r2SCAN predicts that orthorhombic Ti$_2$NbVSi$_4$ (Pmmm, orthorhombic) has an E$_f$ of -0.4 eV atom⁻¹.
PET-OMat-S (machine-learned potential) gives tetragonal Co$_2$NiSi$_6$ (I4/mmm, tetragonal) (+1% isotropic strain within the (001) plane) a strain energy per atom of 1.401 meV per atom and an avg. in-plane stress (+ = tension) of 1.721 GPa.
LDA gives 4H-Si (P63/mmc) a calculated minimum direct band gap of 1.305 eV. Experimentally, Si (phase not stated) has a smallest direct gap of 3.4 eV (4 K).
PBEsol gives zincblende AlSb an E$_f$ of -0.1 eV atom⁻¹. Experiment gives it a formation enthalpy of -50.4 kJ/mol (298 K).
PET-OMat-S (machine-learned potential) predicts that rhombohedral MgScGaO$_4$ (R3m, rhombohedral) (ε_[0001] = +1.5%, uniaxial) has a strain energy per atom of 1.373 meV per atom and a uniaxial tensile stress (negative in compression) of 2.450 GPa.
PBE+U gives orthorhombic Cs$_2$VW$_5$O$_{18}$ (Cmmm, orthorhombic) a cell volume per atom of 15 Å^3/atom.
LDA predicts that NiAs-type TiSe (P63/mmc) (remark: without LO-TO splitting) has a highest phonon wavenumber at q = 0 (without LO–TO splitting) of 282 1/cm.
LDA gives rhombohedral MgSnAs$_2$ (R3m, rhombohedral) a cell volume per atom of 27 Å^3/atom.
PBE gives willemite-II Si$_3$N$_4$ (I$\bar{4}$3d, cubic) (-1% isotropic strain within the (111) plane) a calculated minimum direct band gap of 4.202 eV. When unstrained Si3N4 (c (cubic), Fd-3m) is measured, the band gap is 4.8 eV.
PBEsol predicts that Li4CoCuIn2 (R3m) (-0.75% biaxial strain in the (11-20) plane) has a lattice parameter a of 4.326 angstrom, a unit cell dimension c of 21.34 angstrom, a density ρ of 5.439 g/cm3, a ⟨d$_{NN}$⟩ of 2.616 angstrom, a smallest first-neighbour distance of indium of 2.592 angstrom and a maximum first-shell bond length around indium of 3.126 angstrom.
PBEsol predicts that Zn$_2$SiO$_4$ phase II has a static k value of 9. Experimentally, Zn2SiO4 (willemite, R-3) has a static permittivity of 6.6 (ceramic, millimetre-wave frequency).
PBE gives orthorhombic Ba$_3$HfTi$_2$O$_9$ (Cmmm, orthorhombic) a lattice parameter a of 5.774 angstrom, a lattice constant b of 17.32 angstrom, a unit cell dimension c of 4.108 angstrom, a density ρ of 6.711 g/cm3 and a ⟨d$_{NN}$⟩ of 2.178 angstrom.
RPBE gives Mg5HgO6 (P2/m) (remark: doubtful: it includes the strain energy of another functional's geometry) an E$_f$ of -2.2 eV atom⁻¹.
WC gives TaSnS2 (P63/mmc) a calculated bandgap of 0.0 eV. Experimentally, TaSnS2 (P63/mmc) has a band gap of 0 eV (a metal, no gap).
EAM (force field) predicts that orthorhombic TaW (Cmmm, orthorhombic) (ε_[010] = -3%, uniaxial) has a lowest optical-branch frequency at the BZ center (negative for an imaginary mode) of 103.8 1/cm.
rev-vdW-DF2 predicts that H (Cmmm) has a density ρ of 0.119 g/cm3, a ⟨d$_{NN}$⟩ of 0.750 angstrom and a minimum H–neighbor distance d$_{min}$ of 0.750 angstrom. Experimentally, H2 (solid, P63/mmc) has a density of 89 kg/m³, or 0.089 g/cm³ (solid at low temperature).
PBE+U predicts that triclinic Cs$_2$Fe$_3$CoF$_{10}$ (P$\bar{1}$, triclinic) has a cell volume per atom of 17 Å^3/atom.
PBEsol predicts that InGaSc2N4 (P3m1) (P3m1 order with 30% unlike pairs) has an E$_f$ of -1.0 eV atom⁻¹.
PET-OMat-S+D3(BJ) (machine-learned potential) gives monoclinic CaCdI$_4$ (P2/m, monoclinic) a Voigt–Reuss–Hill shear modulus of 7.54 GPa, an isotropic Young's modulus in the Voigt–Reuss–Hill (VRH) scheme of 19.34 GPa and a Poisson's ratio from the Hill-averaged bulk and shear moduli of 0.283.
LDA predicts that hexagonal WPI (P$\bar{6}$m2, hexagonal) (remark: doubtful: it includes the strain energy of another functional's geometry) has an E$_f$ of 0.1 eV atom⁻¹.
LDA gives TaMn$_2$ Laves phase (remark: doubtful) a cell volume per atom of 12 Å^3/atom. In experiments on it, the volume is 13.26 Å³/atom (diffraction).
PBEsol predicts that trigonal MgZn$_3$O$_4$ (P3m1, trigonal) (-0.5% isotropic strain within the (10$\bar{1}$0) plane) has a cell volume per atom of 12 Å^3/atom.
GLLB-SC predicts that trigonal Na$_2$PdC$_2$ (P$\bar{3}$m1, trigonal) has an electron band mass of 0.31 m_0.
HSE06@PBE predicts that an ultrathin sheet of W$_2$Se$_3$S (+4.8% equibiaxial in-plane strain) (remark: doubtful) has an electron affinity of 3.9 eV.